Computed values

| Compound | Space group | Theory | Remark | Formation enthalpy [eV per atom] | expt. |
|---|---|---|---|---|---|
| Mg2Zn2Se3Te | Cm | MS0 | doubtful: it includes the strain energy of another functional's geometry | -0.76 | - |
| InAlO3 | Pmn21 | BLYP | - | -2.12 | - |
| Mg3HgS2Se2 | R3m | DFT (LDA) | - | -1.06 | - |
| PbZn4Se2Te3 | R3m | PET-MAD-S 1.6+D3(BJ) (machine-learned potential) | - | -0.56 | - |
| famatinite Cu3SbS4 | - | r2SCAN+SOC | doubtful: it includes the strain energy of another functional's geometry | -0.33 | formation enthalpy -248 kJ/mol (powder, 298 K, EMF) |
| V2Se3Te | P-6m2 | rVV10 | - | -0.52 | - |
| SrMgAu2Si2 | P-3m1 | DFT (PBEsol) | - | -0.54 | - |
| Ba4PBiO | I4mm | LAK | doubtful: it includes the strain energy of another functional's geometry | -1.61 | - |
| Zr2CdC | P63/mmc | AM05 | doubtful: it includes the strain energy of another functional's geometry | -0.59 | - |
| Ga4AlP4Sb | Imm2 | r2SCAN-L | - | -0.43 | - |
| Rb2Zn2AsSb | P-6m2 | PET-OMat-S (machine-learned potential) | - | -0.39 | - |
| SrCaNI | R3m | PET-MAD-S 1.6 (machine-learned potential) | - | -1.41 | - |
| YPdP | F-43m | TM | - | -0.98 | - |
| Sc2AuIn | P4/mmm | DFT (LDA) | - | -0.70 | - |
| BeZn3Se4 | P-43m | r2SCAN+D4 | - | -0.85 | - |
| NiCu2Al | P4/mmm | DFT (LDA) | - | -0.31 | - |
| BaZrCu | P4/nmm | DFT (r2SCAN) | - | 0.12 | - |
| Au2CdSiTe4 | I-42m | vdW-DF-C09 | - | 0.14 | - |
| WVSi2 | P4mm | DFT (r2SCAN) | - | -0.32 | - |
| MgPb2S2Se | Immm | DFT (r2SCAN) | - | -0.92 | - |
| SnBi4O7 | P-3m1 | hybrid DFT (HSE06) | doubtful: it includes the strain energy of another functional's geometry | -0.75 | - |
| SrGa3Al | I4mm | DFT (r2SCAN) | - | -0.43 | - |
| Ba4Bi2O | I4/mmm | hybrid DFT (HSE06) | - | -1.60 | - |
| LaIn2BiTeS3 | Pm | DFT (PBEsol) | - | -0.82 | - |